DFT results

At the r2SCAN level, Al₂GeTe in I4̄2d (at 4 GPa) shows a bulk modulus B0 of 73 GPa.

At the LDA level, Zn₂SeO in P4̄m2 shows a Debye characteristic temperature from elastic data of 289.5 K.

According to LDA, CoCr₂Se₄ in C2/m (remark: doubtful) has a magnetic moment of 0.6 Bohr magnetons per atom.

According to PBEsol, Cd₅HgS₄Se₂ in P3m1 has a cell volume per atom of 26 Å³ per atom.

According to r2SCAN, TiNiCuAl in P3̄m1 (on the lattice of HfNiCuAl) has a mean density of states in a window of roughly ±0.2 eV centred on EF of 0.509 states/eV per atom.

At the PET-MAD-S 1.6 (machine-learned potential) level, YZnIn in P6₃/mmc (remark: without LO-TO splitting) shows an ω_max(Γ) of 194 cm-1.

According to PBEsol, Cd₅ZnSSe₅ in P3m1 has a CBM effective mass of 0.07 m₀.

According to PBEsol, MgZn₃O₄ in Pm (+0.75% uniaxial strain along [001]) (remark: doubtful) has a static εr of 9.

According to r2SCAN+rVV10, C20H8F2Mn2O8S2 in P-1 (remark: doubtful) has a CBM effective mass of 7.19 m₀.

At the PBEsol level, W₃Mo₅ in Imm2 shows a bulk modulus B0 of 297 GPa.

According to LDA, BaSrNi2Zn2Ge4 in C222 (at 12 GPa) has a mean density of states in a window of roughly ±0.2 eV centred on EF of 0.462 states/eV per atom.

According to TASK, hexagonal GaTe in P6₃/mmc (at 6 GPa) has a calculated lowest direct bandgap of 2.037 eV. As measured, GaTe (P63/mmc) has a smallest direct gap of 1.45 eV (film, optical transmission).

At the optB88-vdW level, PbMg₇S₆Se₂ in P3m1 shows a CBM effective mass of 1.26 m₀.

At the HSE06+D3 level, ZnAl₂Se₄ in R3̄m (+2% biaxial strain in the (0001) plane) shows a lattice strain perpendicular to the (0001) planes of -1.026 %.

According to PBEsol, Mg₂ZnAs₂ in Ibam (-3% uniaxial strain along [001]) has a strain energy per atom of 3.024 meV atom⁻¹ and an applied uniaxial stress (σ > 0 for tension) of -1.724 GPa.

According to vdW-DF2, Sn₃HfO₈ in C222 has a calculated VBM–CBM gap of 1.3 eV.